PBE predicts that cubic KCdWNbO₆ (F-43m, No. 216) has an atomic volume of 12.8 Å^3/atom.
SevenNet-0 (machine-learned potential) gives orthorhombic Cr₃Hf₂ZrN₆ (chromium hafnium zirconium nitride) (Amm2, No. 38) (under an applied pressure of 8 GPa) an atomic volume of 10.2 Å^3/atom.
PET-MAD-S 1.6 (machine-learned potential) predicts that trigonal ordered In₀.₅Ga₀.₅N (P3m1, No. 156) has an atomic volume of 13.4 Å^3/atom.
RPBE gives trigonal Rh-Ni-Al compound RhNi₂Al₃ (P-3m1, No. 164) an atomic volume of 13.0 Å^3/atom.
As measured, HgF2 (Fm-3m) at ambient pressure has a volume of 14.17 Å³/atom (diffraction). LDA predicts that cubic mercury(II) fluoride (under an applied pressure of 5 GPa) has an atomic volume of 13.1 Å^3/atom.
PET-OMat-S (machine-learned potential) gives tetragonal ordered Mg₀.₅Zn₀.₅F₂ (I4₁/amd, No. 141) (under an applied pressure of 2.5 GPa) an atomic volume of 10.5 Å^3/atom.
Experimentally, SiC (24-layer polytype, R3m) has a volume of 10.37 Å³/atom (diffraction). PBEsol predicts that hexagonal silicon carbide (P-6m2, No. 187) has an atomic volume of 8.9 Å^3/atom.
In the lab, HfO2 (P21/c) shows a volume of 11.53 Å³/atom (diffraction). r2SCAN+D3(BJ)-ATM gives rutile hafnia an atomic volume of 12.5 Å^3/atom.
SevenNet-l3i5 (machine-learned potential) predicts that cubic Hf₃CrN₄ (hafnium chromium nitride) (Pm-3m, No. 221) has an atomic volume of 11.2 Å^3/atom.
PET-MAD-S 1.6 (machine-learned potential) gives cubic ordered SrHf₀.₅Ti₀.₅O₃ (Fm-3m, No. 225) (+1.6% isotropic strain within the (001) plane) an atomic volume of 13.2 Å^3/atom.
PET-MAD-S 1.6 (machine-learned potential) predicts that rhombohedral Ga₇N₄P₃ (R3m, No. 160) has an atomic volume of 14.9 Å^3/atom.
In experiments on ScRu (Pm-3m) at ambient pressure, the volume is 16.43 Å³/atom (diffraction). PBEsol gives B2 ScRu (under an applied pressure of 4 GPa) an atomic volume of 15.5 Å^3/atom.
MACE-MPA-0 (machine-learned potential) gives Ru2Rh3CoAl6 (Pmmm) an atomic volume of 13.2 Å^3/atom.
PET-OMat-S (machine-learned potential) gives rhombohedral Ti₄HfCN₄ (R3m, No. 160) (-2.25% isotropic strain within the (0001) plane) an atomic volume of 9.9 Å^3/atom.
PBE predicts that orthorhombic ordered Zr₀.₅Ti₀.₅Ge (Pmma, No. 51) (-2% isotropic strain within the (001) plane) has an atomic volume of 17.5 Å^3/atom.
vdW-DF-cx predicts that tetragonal MgSnO₂ (magnesium tin oxide) (P4mm, No. 99) has an atomic volume of 17.5 Å^3/atom.